Computed values

MS2 predicts that Mg2 O4 Ti1 (Fd-3m) (at the lattice parameters of Mg2SiO4) has a hole effective mass (harmonic mean over directions) of 1.849 mₑ.

optB86b-vdW predicts that Si6 Ta2 Zr1 (C222) has a mean density of states in a window of roughly ±0.2 eV centred on EF of 0.217 states/eV per atom.

PBE gives Nb1 W2 (I4/mmm) ((001) in-plane biaxial strain of -0.8%) a min. optical phonon freq. at Γ (imag. as negative) of 157.0 cm⁻¹.

Measurements on As4 Ca3 In2 (Pnnm) find a = 6.595 Å (crystal structure determination, on the paper's own axes). Measurements on As4 Ca3 In2 (orthorhombic) find a density of 4.69 g/cm³ (calculated from X-ray cell). PBEsol predicts that As4 Ca3 In2 (Pnnm) has an a-axis length of 6.517 Å, a b of 16.04 Å, a cell length c of 4.326 Å, a mass density of 4.771 g/cc, a mean nearest-neighbour (NN) spacing of 2.755 Å and a minimum first-shell distance around As of 2.646 Å.